Computed values

compound  space group  system  theory  remark  result  lab value
AlTi$_3$C  Pm$\bar{3}$m  -  DFT-PBEsol  -  density of states within about 0.2 eV of the Fermi level 0.586 states/eV per atom; shear modulus (Hill average) 107.9 GPa; Young's modulus (Hill average) 265.2 GPa; elastic constant C11 346.0 GPa; elastic constant C12 71.12 GPa; elastic constant C44 91.76 GPa  shear modulus 83.4 GPa (powder), Young's modulus 208.9 GPa (powder)
In  I4/mmm  at 1 GPa  DFT-PBEsol  -  density of states within about 0.2 eV of the Fermi level 0.437 states/eV per atom; mean Fermi velocity 15.36 10⁵ m/s; Drude plasma energy (mean over directions) 10.94 eV; Drude plasma energy (in the basal plane) 11.13 eV; Drude plasma energy (along c) 10.53 eV; resistivity times mean free path, ρλ (mean over directions) 6.796 10⁻¹⁶ Ω m²  In (I4/mmm) at ambient pressure: plasma energy 10.9 eV (unrestricted Drude plus two-Lorentz fit)
Al$_4$Pt  I4/mmm  -  PBE+rVV10L  -  density of states within about 0.2 eV of the Fermi level 0.389 states/eV per atom  -
B32 CdLi  -  -  PW91  -  density of states within about 0.2 eV of the Fermi level 0.340 states/eV per atom; mean Fermi velocity 10.06 10⁵ m/s  -
Co$_2$LaB$_2$  I4/mmm  +1% uniaxial strain along [001]  PBEsol+SOC  -  density of states within about 0.2 eV of the Fermi level 0.436 states/eV per atom  -
C54 TiSi2  Fddd  +0.75% uniaxial strain along [010]  DFT-PBEsol  -  density of states within about 0.2 eV of the Fermi level 0.366 states/eV per atom; Drude plasma energy (mean over directions) 5.153 eV; resistivity times mean free path, ρλ (mean over directions) 12.11 10⁻¹⁶ Ω m²; energy relative to the unstrained cell 0.802 meV/atom; uniaxial stress, positive in tension 2.411 GPa  unstrained TiSi2 (Fddd): plasma energy 4.2 eV (Drude fit to optical constants)
In$_3$Ag  P$\bar{3}$m1  -  PBE+D3(BJ)  -  density of states within about 0.2 eV of the Fermi level 0.448 states/eV per atom; mean Fermi velocity 10.24 10⁵ m/s  -
CdNi$_3$P  Pm$\bar{3}$m  -  DFT-r2SCAN  -  density of states within about 0.2 eV of the Fermi level 0.423 states/eV per atom; Drude plasma energy (mean over directions) 3.727 eV; resistivity times mean free path, ρλ (mean over directions) 14.93 10⁻¹⁶ Ω m²  -
Ru$_3$Pt  Pmmm  on the lattice of PtCu3  WC  -  density of states within about 0.2 eV of the Fermi level 0.882 states/eV per atom; mean Fermi velocity 5.431 10⁵ m/s  -
L12 Pt3Sn  Pm-3m  at 2 GPa  DFT-r2SCAN  -  density of states within about 0.2 eV of the Fermi level 0.273 states/eV per atom; mean Fermi velocity 3.271 10⁵ m/s  -
BN  P$\bar{6}$m2  -  GFN1-xTB (tight binding)  -  density of states within about 0.2 eV of the Fermi level 0.333 states/eV per atom; mean Fermi velocity 4.935 10⁵ m/s; energy relative to the zinc blende structure 2488 meV/atom  -
Mo3Ag  Pm-3m  -  DFT-PBE  -  density of states within about 0.2 eV of the Fermi level 0.625 states/eV per atom; mean Fermi velocity 6.162 10⁵ m/s  -
HfN  P6$_3$/mmc  on the lattice of NbN  DFT-PBEsol  -  density of states within about 0.2 eV of the Fermi level 0.291 states/eV per atom; Drude plasma energy (mean over directions) 6.126 eV; Drude plasma energy (in the basal plane) 4.720 eV; Drude plasma energy (along c) 8.248 eV; resistivity times mean free path, ρλ (mean over directions) 9.624 10⁻¹⁶ Ω m²; resistivity times mean free path, ρλ (in the basal plane) 17.27 10⁻¹⁶ Ω m²  HfN (Fm-3m): plasma energy 8.01 eV (film, 295 K, Drude-Lorentz fit to published optical spectra), plasma energy 8.09 eV (film, 295 K, Drude-Lorentz fit to published optical spectra)
MoNi  Pm$\bar{3}$m  -  DFT-PBE  -  density of states within about 0.2 eV of the Fermi level 1.635 states/eV per atom; mean Fermi velocity 3.207 10⁵ m/s  -
γ-TiAl  P4/mmm  +3% biaxial strain in the (001) plane  DFT-PBE  -  density of states within about 0.2 eV of the Fermi level 0.957 states/eV per atom; mean Fermi velocity 3.556 10⁵ m/s; Drude plasma energy (mean over directions) 4.652 eV; Drude plasma energy (in the basal plane) 4.827 eV; Drude plasma energy (along c) 4.278 eV; resistivity times mean free path, ρλ (mean over directions) 9.085 10⁻¹⁶ Ω m²  -
A15 V3Sn  Pm-3n  -  DFT-PBEsol  -  density of states within about 0.2 eV of the Fermi level 1.454 states/eV per atom; elastic constant C11 224.3 GPa; elastic constant C12 156.9 GPa; elastic constant C44 4.40 GPa  -
NbPt  P63/mmc  -  DFT-PBEsol  -  density of states within about 0.2 eV of the Fermi level 1.008 states/eV per atom; mean Fermi velocity 3.453 10⁵ m/s; Drude plasma energy (mean over directions) 4.719 eV; Drude plasma energy (in the basal plane) 4.735 eV; Drude plasma energy (along c) 4.687 eV; resistivity times mean free path, ρλ (mean over directions) 8.530 10⁻¹⁶ Ω m²  -
AuNa$_2$  I4/mcm  -  DFT-r2SCAN  -  density of states within about 0.2 eV of the Fermi level 0.279 states/eV per atom; Drude plasma energy (mean over directions) 5.922 eV; Drude plasma energy (in the basal plane) 4.358 eV; Drude plasma energy (along c) 8.200 eV; resistivity times mean free path, ρλ (mean over directions) 15.63 10⁻¹⁶ Ω m²; resistivity times mean free path, ρλ (in the basal plane) 24.73 10⁻¹⁶ Ω m²  -
body-centered cubic K  -  -2.4% biaxial strain in the (110) plane, other dimensions held  PBE+D3(BJ)  -  density of states within about 0.2 eV of the Fermi level 0.714 states/eV per atom; mean Fermi velocity 8.368 10⁵ m/s; Drude plasma energy (mean over directions) 4.352 eV; resistivity times mean free path, ρλ (mean over directions) 20.72 10⁻¹⁶ Ω m²; energy relative to the unstrained cell 2.693 meV/atom; mean in-plane stress, positive in tension -0.256 GPa  unstrained K (Im-3m): plasma energy 3.94 eV (from optical plasma edge, core polarisation neglected)
kotulskite (PdTe)  -  -1.2% uniaxial strain along [0001]  optB88-vdW  -  density of states within about 0.2 eV of the Fermi level 0.533 states/eV per atom; mean Fermi velocity 5.548 10⁵ m/s; energy relative to the unstrained cell 0.885 meV/atom; uniaxial stress, positive in tension -1.051 GPa  -
CuIr  P$\bar{6}$m2  -  DFT-PBEsol  -  density of states within about 0.2 eV of the Fermi level 1.196 states/eV per atom; mean Fermi velocity 2.999 10⁵ m/s; shear modulus (Hill average) 96.29 GPa; Young's modulus (Hill average) 257.9 GPa; elastic constant C11 468.8 GPa; elastic constant C12 226.5 GPa  -
WTiN  P3m1  on the lattice of TiWC  DFT (LDA)  -  density of states within about 0.2 eV of the Fermi level 0.438 states/eV per atom; mean Fermi velocity 5.249 10⁵ m/s  -
β-Sn  I41/amd  at 6 GPa  DFT-PBE  -  density of states within about 0.2 eV of the Fermi level 0.442 states/eV per atom; mean Fermi velocity 13.32 10⁵ m/s; Drude plasma energy (mean over directions) 9.426 eV; Drude plasma energy (in the basal plane) 9.675 eV; Drude plasma energy (along c) 8.908 eV; resistivity times mean free path, ρλ (mean over directions) 8.018 10⁻¹⁶ Ω m²  -
FeSb  P63/mmc  -  DFT-PBEsol  not the ground state  density of states within about 0.2 eV of the Fermi level 0.873 states/eV per atom; mean Fermi velocity 3.245 10⁵ m/s; spin polarisation near the Fermi level -36.24 %; largest spin moment on one atom 1.201 μB  -